Computed values

Crystal & Symmetry & Case & Functional & Remark & Result & experiment \\
\hline
ZrNbN2 & P-3m1, No. 164 & - & PET-OMat-S (machine-learned potential) & - & elastic constant C44 118.3 GPa; Hill-averaged Poisson ratio 0.287; longitudinal acoustic velocity (polycrystalline average) 7.451 km/s; shear sound speed (polycrystalline) 4.074 km/s; ΘD (elastic) 592.6 K & - \\
Mn3GaN & P4/mmm & - & AM05 & not the ground state & net magnetization 0.00 μ_B/atom & - \\
Sr & Fm-3m & - & r2SCAN meta-GGA & - & average volume per atom 56.5 Å^3/atom & volume 56.32 Å³/atom (diffraction) \\
Sr3Ru2SnO9 & Cmmm, No. 65 & +0.75% biaxial strain in the (001) plane & DFT (PBE) & - & lattice parameter along the a axis 5.733 Å; b-axis length 17.17 Å; c lattice constant 4.003 Å; mass per unit volume 6.132 g/cm³; average nearest-neighbour interatomic distance 2.165 Å; minimum first-shell coordination distance d_min of Sn 2.002 Å & - \\
B3N2Sb & P31m & - & PBE0@PBE & - & theoretical energy gap 2.52 eV & - \\
In2PI & R3m, No. 160 & - & PBE+D3(BJ) & - & reciprocal of the direction-averaged inverse hole effective mass 0.499 mₑ & - \\
BiSb5Se3Te6 & - & 2D slab, +1.5% uniaxial strain along a shortest lattice vector & DFT (PBEsol) & - & electron affinity 4.52 eV & - \\
tetragonal BaTiO3 & P4mm, No. 99 & +1.5% biaxial strain in the (100) plane & DFT (PBEsol) & - & average volume per atom 12.9 Å^3/atom & unstrained BaTiO3 (P4mm): volume 12.81 Å³/atom (298 K, diffraction) \\
Hf2NiCu & Amm2, No. 38 & -0.8% biaxial strain in the (010) plane & DFT (PBEsol) & - & near-Fermi-level density of states (DOS, window half-width ≈ 0.2 eV) 0.973 states/eV per atom; average Fermi velocity 2.278 10⁵ m/s; energy difference ΔE with respect to the unstrained lattice 1.556 meV per atom & - \\
CdPbAsCl & P3m1, No. 156 & - & rev-vdW-DF2 & - & lattice parameter along the a axis 3.569 Å; c lattice constant 19.91 Å; mass per unit volume 6.500 g/cm³; average nearest-neighbour interatomic distance 2.873 Å; minimum first-shell coordination distance d_min of Pb 2.867 Å; d_max from Pb to its first coordination shell 3.569 Å & - \\
CdZn2Te3 & P63mc, No. 186 & - & DFT (PBEsol) & - & average volume per atom 29.9 Å^3/atom & - \\
Ba4InNbO8 & C2/m, No. 12 & - & r2SCAN meta-GGA & doubtful & reciprocal of the direction-averaged inverse hole effective mass 1.804 mₑ & - \\
rocksalt NbN & - & - & DFT-LDA & - & near-Fermi-level density of states (DOS, window half-width ≈ 0.2 eV) 0.426 states/eV per atom; average Fermi velocity 9.121 10⁵ m/s; arithmetic mean of the Voigt and Reuss shear moduli 143.9 GPa; polycrystalline Young's modulus (Hill) 380.0 GPa; elastic constant C11 755.2 GPa; elastic constant C12 150.8 GPa & shear modulus 165 GPa (Voigt average of elastic constants measured by neutron scattering), Young's modulus 360 GPa (cubic, 298 K), C11 608 GPa (295 K, neutron scattering), C12 134 GPa (295 K, neutron scattering) \\
perovskite-type ErRh3C & - & - & LDA+U & - & largest local spin magnetic moment μ_spin 2.973 Bohr magnetons & - \\
VTi2ZrN4 & P2/m, No. 10 & - & DFT (PBEsol) & - & heat of formation -1.71 eV/atom & - \\
SnPbSTe & Pmn21, No. 31 & - & DFT-LDA & without LO-TO splitting & top zone-centre optical mode 231 cm⁻¹ & - \\